Computed values

Measurements on Sr2Mn2O5 (Pbam) find an ordered moment of 3.44 μB (for Mn, at 20 K, by neutron diffraction, on a powder). Calculations on Sr2Mn2O5 (Pbam) (+1.5% biaxial strain in the (010) plane, other dimensions held) with DFT (r2SCAN) (remark: not the ground state) yield a max. atomic spin moment ms of 3.657 μB, an E_strain of 4.734 meV per atom and a mean in-plane stress σ∥ (positive = tensile) of 4.272 GPa. Calculations on BaSrMn2O6 (P-6m2) with rSCAN (remark: not the ground state) yield a max. atomic spin moment ms of 2.785 μB. With DFT (PBEsol), we obtain for cubic CoOs (Pm-3m, #221) (on the lattice of FeCo) a max. atomic spin moment ms of 0.972 μB. With PBE+U, we obtain for rhombohedral Al9In6ZrGd4 (R-3m, #166) a max. atomic spin moment ms of 6.940 μB. Calculations on Na2FeO4 (Cmcm) (spins ferromagnetic) with DFT (PBE) yield a max. atomic spin moment ms of 1.261 μB. With DFT (PBEsol), we obtain for a nanosheet of TiBr3 (+1.5% biaxial strain in its plane) a max. atomic spin moment ms of 0.749 μB, an E_strain of 1.181 meV per atom and a mean normal membrane stress (tension positive) of 0.379 N/m. With DFT-LDA, we obtain for a nanosheet of CrGeTe3 (-2.4% biaxial strain in its plane) (remark: doubtful: the k-mesh, or the interpolation on it, may be too coarse) a max. atomic spin moment ms of 3.148 μB. Calculations on Na3Li3MnO4 (P63mc) with PBE+U yield a max. atomic spin moment ms of 4.470 μB. With DFT (PBEsol), we obtain for Cs6CoZnCl10 (I-42m) a max. atomic spin moment ms of 2.380 μB. With HSE03, we obtain for cubic BiFeSrBaO6 (F-43m, #216) (remark: not the ground state) a max. atomic spin moment ms of 3.121 μB. Calculations on tetragonal CoSbO4 (I-4m2, #119) (+1.6% biaxial strain in the (100) plane, other dimensions held) with DFT-LDA (remark: doubtful) yield a max. atomic spin moment ms of 0.690 μB. Calculations on tetragonal MnCs3F7 (P4/mbm, #127) with PBE+U yield a max. atomic spin moment ms of 2.970 μB. Calculations on hexagonal Ni2MnCs3F9 (P6_3/mmc, #194) with PBE+U yield a max. atomic spin moment ms of 4.670 μB. With DFT (r2SCAN), we obtain for trigonal LuTeVO6 (P-31c, #163) a max. atomic spin moment ms of 0.000 μB. With DFT (PBEsol), we obtain for a nanosheet of FeCl3 (remark: not the ground state) a max. atomic spin moment ms of 3.895 μB. Calculations on rhombohedral FeBi2InO6 (R3, #146) with DFT (PBE) yield a max. atomic spin moment ms of 4.126 μB. In experiments on VLaO3 (phase not stated), the ordered moment is 1.3 μB (for V, C-type antiferromagnetic phase, approximate). Calculations on cubic VLaO3 (Pm-3m, #221) with TPSS (remark: not the ground state; doubtful) yield a max. atomic spin moment ms of 1.653 μB. Calculations on monoclinic Re2VAs6 (P2/m, #10) with DFT (PBE) yield a max. atomic spin moment ms of 1.020 μB. Calculations on trigonal Cr4VSr5O14 (P-3m1, #164) with PBE+U yield a max. atomic spin moment ms of 2.840 μB. With vdW-DF, we obtain for NaKMnF4 (I4mm) a max. atomic spin moment ms of 4.592 μB. Calculations on tetragonal GaRu2EuAs (I4mm, #107) (+0.75% biaxial strain in the (001) plane) with DFT (PBE) yield a max. atomic spin moment ms of 6.478 μB, an E_strain of 0.770 meV per atom and a mean in-plane stress σ∥ (positive = tensile) of 1.161 GPa. With DFT-LDA, we obtain for cubic MoOS (F-43m, #216) (+3.6% shear strain between [001] and [110]) a max. atomic spin moment ms of 1.614 μB. Calculations on orthorhombic Bi2FeK4 (C222_1, #20) with DFT (PBE) yield a max. atomic spin moment ms of 3.090 μB. Calculations on trigonal Al2EuSi2 (P-3m1, #164) with DFT-LDA yield a max. atomic spin moment ms of 6.662 μB.